DFT results

TiS2 (titanium sulfide) (P-3m1, #164), neutral titanium vacancy (V_Ti), 27-atom cell
functional: LDA
electronic density of states near the Fermi level (within about 0.4 eV): 0.368 states/eV per atom

CoPtCu (P3m1)
functional: MACE-MPA-0 (machine-learned potential)
remark: without LO-TO splitting
highest-frequency Γ mode without LO–TO splitting: 234 cm⁻¹

In2GaAlN4 (indium gallium aluminum nitride) (I-4, #82), neutral nitrogen interstitial (N_i), 32-atom cell
functional: r2SCAN
net spin magnetisation per cell: 1.074 μ_B
maximum local spin moment: 0.256 μ_B

Ge1 Sc2 Se2 Te2(100) surface (Imm2, #44), 8.4 Å film
functional: LDA
remark: doubtful: it includes the strain energy of another functional's geometry
specific surface energy: 0.4 J m-2

O3 Si1 Zn1 (Imm2, #44), substitutional nitrogen on the oxygen site (N_O) (site 3 of 4), 1 in 30
functional: r2SCAN
energy of substitution: 4.4 eV

zinc-blende CdSe (F-43m)
functional: PBE+D4
hole eff. mass (directional harmonic avg.): 0.146 m_0
Hill shear modulus: 13.98 GPa
E_Hill: 38.31 GPa
stiffness matrix element C11: 59.47 GPa
stiffness matrix element C12: 44.03 GPa
stiffness matrix element C44: 20.80 GPa
lab value: CdSe (F-43m): Young's modulus = 53 GPa (film, on GaSb (211)B substrate, nanoindentation); CdSe (P63mc): hole mass = 0.6 m_e (density-of-states), shear modulus = 15.29 GPa (polycrystal, 295 K, from pulse-echo speeds of sound)

intermetallic FePd(11-20) surface (R-3m, #166), 8.0 Å film
functional: PBEsol
specific surface energy: 2.0 J m-2

Cd4 Se3 Te3 Zn2 (Cm, #8)
functional: PBEsol
remark: doubtful: the gap is so narrow that the bands may be inverted
electron band mass: 0.05 m_0

ZrSnSe4 (zirconium tin selenide) (P2/m, #10), substitutional indium on the tin site (In_Sn), under -3% of biaxial strain in the (100) plane ({0001} on the underlying hexagonal axes), 1 in 4
functional: optB88-vdW
remark: doubtful
electronic density of states near the Fermi level (within about 0.4 eV): 0.286 states/eV per atom

ZnGeO3 (C2/m)
functional: LDA
V/N: 10 Å³ per atom

Hf2Mo2CN (Cmmm)
functional: PBEsol
V/N: 14 Å³ per atom

In2O3 (indium oxide) (C2/m, #12)
functional: PBE
formation energy from the elements: -1.5 eV atom⁻¹
lab value: In2O3 (Ia-3): formation enthalpy = -925.27 kJ/mol, or -1.918 eV/atom (298 K)